Computed values

Task: estimate the HSE06@PBE result for PbNb2O6 [P-31m].
Answer: computed band gap 3.51 eV

Task: estimate the PBEsol result for HfWMoC3 [No. 156].
Answer: volume 10.8 Å³/atom

Task: estimate the PET-OMAD-S (machine-learned potential) result for half-Heusler ScPtSb [No. 216].
Answer: bulk modulus 110 GPa

Q: What does r2SCAN give for PdCu2Sn [No. 187] (remark: without LO-TO splitting)?
A: The highest zone-center phonon is 272 cm-1.

Q: What does PBEsol give for InAlN2 [No. 156] (-0.8% isotropic strain within the (0001) plane)?
A: The strain normal to the (0001) plane is 0.459 %.

Task: estimate the HSE06@PBE result for Mg2SiO4 [Fd-3m] (-0.8% biaxial strain in the (001) plane).
Answer: computed band gap 7.05 eV
In the lab, unstrained Mg2SiO4 (forsterite, Pnma) shows a band gap of 8.7 eV (300 K, normal-incidence specular reflectance).

Q: What does PBEsol give for wurtzite ZnS ((0001) biaxial strain, ε∥ = +2.25%, ε⊥ = 0)?
A: The computed smallest direct gap is 2.002 eV.
Measurements on unstrained ZnS (2H, P63mc) find a band gap of 3.91 eV (2 K, gap at Gamma).

Task: estimate the WC result for TiVCN [P3m1].
Answer: formation energy -0.93 eV/atom

Q: What does PBEsol give for InAl3As4 [No. 160]?
A: The elastic constant C33 is 131.1 GPa, the elastic constant C44 is 30.99 GPa, the Poisson's ratio (Hill average) is 0.277, the Vickers hardness (empirical estimate) is 5.348 GPa, the longitudinal speed of sound in a polycrystal is 5.192 km/s and the transverse speed of sound in a polycrystal is 2.885 km/s.

Task: estimate the PET-OMAD-S (machine-learned potential) result for ScInN2 [No. 166].
Answer: bulk modulus 178 GPa

Task: estimate the PBEsol result for antifluorite Li2Te [No. 225].
Answer: Poisson's ratio (Hill average) 0.219, longitudinal speed of sound in a polycrystal 3.863 km/s, transverse speed of sound in a polycrystal 2.317 km/s and elastic Debye temperature 270.9 K

Task: estimate the GLLB-SC result for InGaN2 [No. 156] ((0001) biaxial strain, ε∥ = +2.4%, ε⊥ = 0).
Answer: electron effective mass 0.08 m_e

Task: estimate the PBEsol result for stannite-type Cu2ZnGeTe4.
Answer: shear modulus (Hill average) 23.74 GPa, Young's modulus (Hill average) 62.35 GPa, elastic constant C11 76.41 GPa, elastic constant C12 44.42 GPa, elastic constant C13 45.91 GPa and elastic constant C33 75.43 GPa

Task: estimate the PBEsol result for RhO2 [P42/mnm].
Answer: lowest optical phonon at the zone centre (negative if imaginary) 148.3 cm⁻¹

Task: estimate the PBE0@PBE result for Cd2SSe [No. 115].
Answer: computed smallest direct gap 2.356 eV

Task: estimate the LDA result for Au2CuIn [P3m1] (remark: doubtful).
Answer: density of states within about 0.2 eV of the Fermi level 0.241 states/eV per atom

Q: What does PBEsol give for Hf2Ge [I4/mcm] (-1.2% biaxial strain in the (001) plane)?
A: The lattice constant a is 6.477 Å, the lattice constant c is 5.280 Å, the density is 12.88 g/cm³, the mean distance to the nearest neighbour is 2.734 Å, the shortest distance from Ge to its first shell of neighbours is 2.640 Å and the longest distance from Ge to its first shell of neighbours is 2.781 Å.
In the lab, unstrained Hf2Ge (I4/mcm) shows a = 6.595 Å (polycrystal, powder X-ray diffraction).

Task: estimate the PBEsol result for MgZnSe2 [R-3m] (remark: without LO-TO splitting).
Answer: highest zone-center phonon 270 cm-1

Q: What does r2SCAN0 give for SrMg2Sb2 [No. 164]?
A: The computed band gap is 2.44 eV.

Task: estimate the HSE06 result for ZnTe [F-43m] (+3% uniaxial strain along [111], other dimensions held).
Answer: computed smallest direct gap 2.046 eV
In experiments on unstrained ZnTe (F-43m), the band gap is 2.26 eV (bulk).

Task: estimate the LAK result for CsCl-type RbBr [No. 221].
Answer: volume 34.9 Å³/atom
Experimentally, RbBr (Fm-3m) has a volume of 40.65 Å³/atom (diffraction).

Q: What does PET-OMat-S+D3(BJ) (machine-learned potential) give for 2H-SnS2 [P-3m1] (-0.5% biaxial strain in the (0001) plane)?
A: The volume is 22.5 Å³/atom.

Task: estimate the PBEsol result for CsBr2F [No. 123] (+3% isotropic strain within the (001) plane).
Answer: energy relative to the unstrained cell 4.898 meV/atom and mean in-plane stress, positive in tension 0.771 GPa

Q: What does PBEsol give for layered LiCoO2 [No. 166] (at 5 gigapascals) (remark: doubtful)?
A: The hole mass (harmonic mean over directions) is 3.143 m_e.